DFT results

crystal, space group, method, mean atomic volume [Å³ per atom], experimental value
La2ZrO5, P21/m, DFT-r2SCAN, 15.7, -
CaMnSeO4, P4/mmm, r2SCAN+U, 17.0, -
Ag2RhSiSe5, P-1, r2SCAN+rVV10, 22.1, -
Na3Cd4SbS8, P-43m, r2SCAN+rVV10, 28.6, -
NbO(SeO3)F, P21/m, r2SCAN+rVV10, 14.5, -
La3Nb2Ge2, Pmmm, DFT-r2SCAN, 30.0, -
Bi2AlO5, Cc, r2SCAN+rVV10, 12.8, -
HgGa6GeAs8, F-43m, r2SCAN+rVV10, 23.3, -
Mn5Fe5Si6, Amm2, DFT-r2SCAN, 12.0, -
GaSiAsO5, P1, r2SCAN+rVV10, 13.0, -
MoCo, Cmme, DFT-r2SCAN, 13.6, -
YMgScZrO6, R3, DFT-r2SCAN, 12.3, -
Ga2GeTe4, C2, r2SCAN+rVV10, 31.7, -
BiGa2O5, P4/nmm, r2SCAN+rVV10, 11.8, -
CuO, Pbcm, r2SCAN+U, 10.1, CuO (C2/c): volume = 10.13 Å³/atom (diffraction)
V3Si2O5(OH)4, P31m, r2SCAN+U, 10.3, -
InW2N5, Cccm, DFT-r2SCAN, 20.8, -
HoVO4, I41/amd, DFT-r2SCAN, 13.1, volume = 13.30 Å³/atom (diffraction)
AuGaSiO5, Cm, DFT-r2SCAN, 15.2, -
ScTiVN3, Imm2, DFT-r2SCAN, 9.9, -
SrAl3Ge2, C2/m, DFT-r2SCAN, 23.4, -
PrZn3WN5, P21, DFT-r2SCAN, 13.5, -
MgAu2S2, I41/a, r2SCAN+rVV10, 28.0, -
K3Ni2SbO6, C2/m, r2SCAN+rVV10, 12.6, -
CaTa2Ni4, C2/m, DFT-r2SCAN, 16.9, -
Ga8C, C2, DFT-r2SCAN, 18.3, -
Cu2MnGeO4, I-4, r2SCAN+U, 12.3, -
TaCrC, P4/nmm, DFT-r2SCAN, 11.9, -
Ag2CdGeTe4, I-4, r2SCAN+rVV10, 31.7, -
Mg3Rh2Sb4, P-3m1, r2SCAN+rVV10, 21.9, -
In2Sn3Si2, P1, DFT-r2SCAN, 28.9, -
CuNiF8, C2, DFT-r2SCAN, 11.1, -